Within DFT (r2SCAN), Hg3Se2Te (Imm2) (remark: without LO-TO splitting) is found to have a highest optical phonon frequency at Γ of 170 1/cm.

Within DFT (PBEsol), NiSbO2 (C2221, orthorhombic) (remark: without LO-TO splitting) is found to have a highest optical phonon frequency at Γ of 532 1/cm.

Within DFT (PBEsol), Hf8Rh2AgAu (I4/mmm, tetragonal) (-3% biaxial strain parallel to (110), zero out-of-plane strain) (remark: without LO-TO splitting) is found to have a highest optical phonon frequency at Γ of 191 1/cm.

Within PET-OMAD-S (machine-learned potential), LiTiPdIn (F-43m, cubic) (remark: without LO-TO splitting) is found to have a highest optical phonon frequency at Γ of 393 1/cm.

Within DFT (PBEsol), ordered Ta5Mo0.5W0.5 (C2/m, monoclinic) (biaxially strained by -1.5% in the (001) plane) (remark: without LO-TO splitting) is found to have a highest optical phonon frequency at Γ of 208 1/cm.

Within rVV10, ZnN6 (P21/c, monoclinic) (remark: without LO-TO splitting) is found to have a highest optical phonon frequency at Γ of 2179 1/cm.

ZnSiBi2 (I-42d, tetragonal) was studied in hybrid DFT (HSE06) (remark: without LO-TO splitting), where its highest optical phonon frequency at Γ equals 313 1/cm.

Within PET-OMAD-S (machine-learned potential), LuGa2Ge2 (I4/mmm, tetragonal) (remark: without LO-TO splitting) is found to have a highest optical phonon frequency at Γ of 244 1/cm.

HfZrW2V4Ge4 (I4mm) was studied in DFT (r2SCAN) (remark: without LO-TO splitting), where its highest optical phonon frequency at Γ equals 325 1/cm.

Within DFT (r2SCAN), KLuO2 (R-3m) (remark: without LO-TO splitting) is found to have a highest optical phonon frequency at Γ of 503 1/cm.

Within PET-MAD-S 1.6 (machine-learned potential), ZrNb3N4 (I4/mmm, tetragonal) (remark: without LO-TO splitting) is found to have a highest optical phonon frequency at Γ of 513 1/cm.

Within DFT (r2SCAN), TaAu (P4/nmm, tetragonal) (remark: without LO-TO splitting) is found to have a highest optical phonon frequency at Γ of 183 1/cm.

Within DFT (PBEsol), Nb3Si5As (C2) (on the lattice of Nb3Ge5As) (remark: without LO-TO splitting) is found to have a highest optical phonon frequency at Γ of 351 1/cm.

SrLaAg2Sb2 (P-3m1, trigonal) was studied in DFT (PBEsol) (remark: without LO-TO splitting), where its highest optical phonon frequency at Γ equals 173 1/cm.

Within DFT (PBEsol), Zn2AlBiO6 (R3) (remark: without LO-TO splitting) is found to have a highest optical phonon frequency at Γ of 601 1/cm.

ZrTaSeTe3 (P3m1, trigonal) was studied in rev-vdW-DF2 (remark: without LO-TO splitting), where its highest optical phonon frequency at Γ equals 246 1/cm.

WAl (Fd-3m, cubic) was studied in DFT (LDA) (remark: without LO-TO splitting), where its highest optical phonon frequency at Γ equals 356 1/cm.

AgGaSe2O8 (C2/m, monoclinic) was studied in DFT (PBEsol) (remark: without LO-TO splitting), where its highest optical phonon frequency at Γ equals 905 1/cm.

In4Al3As2Sb5 (R3m, rhombohedral) was studied in DFT (r2SCAN) (remark: without LO-TO splitting), where its highest optical phonon frequency at Γ equals 349 1/cm.

Within EAM (force field), CuAg (P-6m2, hexagonal) (remark: without LO-TO splitting) is found to have a highest optical phonon frequency at Γ of 213 1/cm.

Within DFT (r2SCAN), La2PtGe3 (Imm2) (on the lattice of La2PtSi3) (remark: without LO-TO splitting) is found to have a highest optical phonon frequency at Γ of 273 1/cm.

NbSe2Cl2 (C2/m, monoclinic) was studied in HSE06+D3 (remark: without LO-TO splitting), where its highest optical phonon frequency at Γ equals 366 1/cm.

Within DFT (PBEsol), Fr2KAsH2F4 (I4/mmm, tetragonal) (remark: without LO-TO splitting) is found to have a highest optical phonon frequency at Γ of 1194 1/cm.

Experimentally, In2O3 (cubic bixbyite, Ia-3) at ambient pressure has a highest zone-centre phonon of 628 cm⁻¹ (powder, 300 K, Raman scattering). Within SevenNet-l3i5 (machine-learned potential), indium(III) oxide (P63/mmc, hexagonal) (pressure: 6 GPa) (remark: without LO-TO splitting) is found to have a highest optical phonon frequency at Γ of 601 1/cm.